Calculated properties

KGaSiSeS3 in P1, #1
functional: HSE06
formation energy: -0.91 eV per atom

half-Heusler ZrNiGe in F-43m, -1.5% biaxial strain in the (001) plane
functional: MS2
calculated band gap: 0.68 eV

cubic double perovskite Ba2ScTaO6
functional: PET-OMat-S (machine-learned potential)
lowest optical phonon at the zone centre (negative if imaginary): 111.2 cm⁻¹

HfTaNb in I4mm, #107
functional: PBEsol+DMFT
largest lasting moment of a d shell in the paramagnet: 0.122 μB
largest instantaneous moment of a d shell: 1.738 μB
mass enhancement of the quasiparticles: 1.042

BaSrAsBr in R3m
functional: r²SCAN
mean electron effective mass: 0.63 electron masses

ordered In0.5Ga0.5F3 in R-3, #148
functional: LDA
formation energy: -2.76 eV per atom

HfTiFe4 in F-43m
functional: LDA
remark: doubtful
calculated band gap: 0.00 eV

ordered Cd0.8Hg0.2S0.6Se0.4 in Imm2, #44
functional: Stillinger-Weber (force field)
remark: without LO-TO splitting
highest zone-center phonon frequency: 360 cm⁻¹

zinc orthogermanate (Zn2GeO4) in Pbam, #55
functional: PBEsol
volume: 9.9 Å³ per atom
measured: Zn2GeO4 (R-3): volume 13.41 Å³/atom (diffraction)

Tl4AgBr3I2 in C2/m
functional: rev-vdW-DF2
mean electron effective mass: 0.45 electron masses

CsKCd2SPo2 in Cm, #8, +2.4% (001) biaxial strain
functional: r²SCAN
lowest optical phonon at the zone centre (negative if imaginary): 40.48 cm⁻¹

Sn5Si2C in P3m1, #156
functional: HSE06
formation energy: 0.46 eV per atom

TiO2 in Pna21, -2% uniaxial strain along [010]
functional: HSE06
calculated smallest direct gap: 4.943 eV
measured: unstrained TiO2 (anatase, I41/amd): smallest direct gap 3.5 eV

BaSr3Te4 in Cmmm
functional: PET-MAD-S 1.6 (machine-learned potential)
shear modulus (Hill average): 20.41 GPa
Young's modulus (Hill average): 51.08 GPa
Poisson's ratio (Hill average): 0.252
longitudinal speed of sound in a polycrystal: 3.561 km/s
transverse speed of sound in a polycrystal: 2.052 km/s
elastic Debye temperature: 200.0 K

ordered Cd0.4Zn0.6S0.2Se0.8 in R3m, #160, -1.5% (11-20) biaxial strain
functional: HISS
volume: 23.9 Å³ per atom

Fr2CaZnI6 in P-3m1, #164
functional: r²SCAN
formation energy: -1.59 eV per atom

InB4NAs4 in R3m, #160, -2.4% (10-10) biaxial strain
functional: PBEsol
remark: without LO-TO splitting
highest zone-center phonon frequency: 997 cm⁻¹

ordered CaAs0.25P2.75 in P1, #1
functional: GW (G0W0 from PBE)
calculated smallest direct gap: 1.986 eV

ordered Na0.5Li0.5Cl0.75Br0.25 in P4/mmm, #123
functional: r²SCAN
hole mass (harmonic mean over directions): 1.242 m_e
highest zone-centre vibration of the computed cell: 234.4 cm⁻¹

Pt3Cd2Cu in P-3m1, #164
functional: PBEsol
formation energy: -0.14 eV per atom

Ru2PtGa4 in I4/mmm, #139
functional: BEEF-vdW
volume: 15.9 Å³ per atom

Swarts reagent (SbF3) in Ama2, #40, under 1 GPa
functional: DD-RSH-CAM
calculated smallest direct gap: 8.010 eV

InAl2NP2 in P3m1, at 8 GPa
functional: PBE0
calculated smallest direct gap: 1.768 eV

rock-salt HfN in Fm-3m, -1% biaxial strain in the (111) plane
functional: r²SCAN
resistivity times mean free path, ρλ (in the basal plane): 6.735 10⁻¹⁶ Ω m²
resistivity times mean free path, ρλ (along c): 6.538 10⁻¹⁶ Ω m²
energy relative to the unstrained cell: 3.594 meV/atom
mean in-plane stress, positive in tension: -5.014 GPa